Crystal	Symmetry	Case	Method	Remark	Result	experiment
orthorhombic Sb2Se3	Pnma	-	rev-vdW-DF2	-	calculated direct gap E_g,dir 0.788 eV	smallest direct gap 1.17 eV (orthorhombic, 298 K)
orthorhombic Ag2SO4	Fddd, orthorhombic	(001) slab, film 15.3 angstroms in thickness	PBE	-	CBM depth below vacuum 4.85 eV	-
GeSi2N4	P2_1/m, monoclinic	(010) slab, film 6.0 angstroms in thickness	PBE	-	ionization potential 6.17 eV	-
Ge4Te3Se	-	Sb substituting for Te (site 2 of 2) in a sheet, 8.33% Sb	PBEsol	doubtful: the moment doesn't fit the electron count, so bands are partly filled on this k-mesh	calculated largest energy gap near the Fermi level 0.685 eV; calculated ε(lowest unoccupied) − ε(highest occupied) 0.000 eV	-
Ga2AlIn9Se12	P31m, trigonal	-	MACE-MPA-0+D3(BJ) (machine-learned potential)	-	bulk modulus B 31 GPa	-
double perovskite TaAlSr2O6	Fm-3m, cubic	point defect Al_Ta (q = 0), supercell size: 40 atoms, reference: pure elements	PBE	-	formation energy E_f 4.81 eV	-
Ta2NbV2C5	Immm, orthorhombic	(001) slab, film 7.7 angstroms in thickness	r2SCAN	doubtful: it includes the strain energy of another functional's geometry	E_surf 3.59 J/m²	-
chalcopyrite ZnSiAs2	I-42d	(110) surface, 7.9 Å film	HSE03	-	ionization potential 5.39 eV	-
ordered Ga0.5Al0.5N	P3m1, trigonal	-	PBE+D4	-	calculated bandgap energy 2.89 eV	-
Ti3Co2NiSi3	Amm2	-	PBE	-	atomic volume 13.1 Å³/atom	-
ordered MoS1.5Se0.5	Imm2, orthorhombic	point defect W_Mo (next to 2 S and 4 Se), 1 in every 8 substituted	GFN1-xTB (tight binding)	doubtful: it relaxed to a cell whose proportions differ from the given one's by over 8%	calculated largest energy gap near the Fermi level 0.729 eV; calculated ε(lowest unoccupied) − ε(highest occupied) 0.729 eV	MoS1.5Se0.5 (alloy, P63/mmc): optical gap 1.79 eV (1 layer, photoluminescence)
SiO2	-	(001) slab, around 9 angstroms thick, outermost oxygen swapped out for selenium	MS2	-	CBM depth below vacuum 3.90 eV	-
GaCuSSe	Cc, monoclinic	point defect Br_S, +0.75% (001) epitaxial strain ({001} in tetragonal indexing), dopant fraction 1/8	PET-OMat-S (machine-learned potential)	-	substitution energy 0.93 eV	-
Sc3InO6	R3, rhombohedral	-	PBEsol	-	orientationally averaged effective hole mass (harmonic average) 2.171 m_e; Voigt–Reuss–Hill shear modulus 76.95 GPa; polycrystalline Young's modulus (Hill) 202.2 GPa; elastic stiffness c11 309.4 GPa; elastic stiffness c12 157.9 GPa; elastic stiffness c13 119.0 GPa	-
IrSi	P2_13, cubic	(001) slab, film 4.7 angstroms in thickness	HSE06	doubtful: the step to a band edge, which was taken from another method's bands, may not hold here	calculated bandgap energy 0.47 eV	-
fcc Pt	-	point defect V_Pt (q = 0), supercell size: 27 atoms, reference: pure elements	PBEsol	-	formation energy E_f 0.83 eV	Pt (Fm-3m): vacancy formation energy 1.3 eV (approximate value)
InAuO2	R-3m, rhombohedral	point defect Au_i (q = 0), supercell size: 28 atoms, reference: pure elements	AM05	doubtful: it includes the strain energy of another functional's geometry	formation energy E_f 2.48 eV	-
AlGaInAs3	P3m1, trigonal	(11-20) slab, film 4.2 angstroms in thickness	PBE	-	mean nearest-neighbour distance 2.464 Å; film thickness (nucleus to nucleus) 2.891 Å; closest atom–atom distance 2.419 Å	-
GaBi	P4/nmm	(100) surface, 4.7 Å film	BLYP	doubtful: it includes the strain energy of another functional's geometry	E_surf 0.08 J/m²	-
cubic SrSi2	-	(001) slab, film 8.1 angstroms in thickness	revTPSS	doubtful	E_vac − E_F 3.44 eV	-
ordered SnS1.25Se0.75	Cm, monoclinic	ultrathin sheet, 2 ML	optB88-vdW	-	calculated direct gap E_g,dir 0.914 eV	bulk SnS1.25Se0.75 (alloy, P-3m1): optical gap 1.71 eV (300 K, piezoreflectance)
B2 CsCl	-	point defect Cl_i (q = 0), 32-site supercell	PBE	-	total magnetic moment per cell 1 μB; maximum atom-resolved spin moment 0.229 μB	-
NaSbSeTe	R3m, rhombohedral	(11-20) slab, film 10.6 angstroms in thickness	LDA	doubtful: it includes the strain energy of another functional's geometry	E_surf 0.51 J/m²	-
ordered Cd0.2Zn0.8S0.2Se0.8	Cm, monoclinic	point defect Sb_Zn (site 1 of 4), 1 in every 12 substituted	PBEsol	-	lattice parameter a 7.010 Å; b 4.047 Å; cell length c 16.71 Å; mean distance between the dopant and its 4 nearest neighbours 2.802 Å; atomic volume change ΔΩ/Ω_0 2.774 %	-
GaIrLi2	F-43m, cubic	(110) slab, film 8.4 angstroms in thickness	PBE	-	E_vac − E_F 3.63 eV	-
Ni2LaGe2	I4/mmm, tetragonal	(100) slab, film 8.3 angstroms in thickness	PBEsol	-	E_surf 1.41 J/m²	-
Ta2W	P4/mmm	neutral W vacancy, 24-atom cell	r2SCAN	-	electronic density of states near the Fermi level (within about 0.4 eV) 0.927 states/eV per atom	-
ordered In0.5Ga0.5S	P6_3mc, hexagonal	ultrathin sheet, 3 ML	r2SCAN+D3(BJ)	doubtful	ionization potential 6.62 eV	-
Si3GeO8	P2	-	r2SCAN	-	orientationally averaged effective hole mass (harmonic average) 1.060 m_e; mixing enthalpy with respect to Pbcn GeO2 and Pbcn SiO2 13.84 meV atom⁻¹	-
GeAlAsSe	P4/mmm	-	optB88-vdW	doubtful	average electron speed at the Fermi level 7.818 10⁵ m/s	-
Mg3Zn5Te8	Pmm2	neutral Mg vacancy (site 2 of 2), 32-atom cell	PBEsol	doubtful: the moment doesn't fit the electron count, so bands are partly filled on this k-mesh	total magnetic moment per cell 1.334 μB; maximum atom-resolved spin moment 0.136 μB	-
ordered Zr0.25Ti0.75N	Pm-3m, cubic	vanadium at the Zr position, 1 in every 4 substituted	r2SCAN	-	substitution energy 1.01 eV	-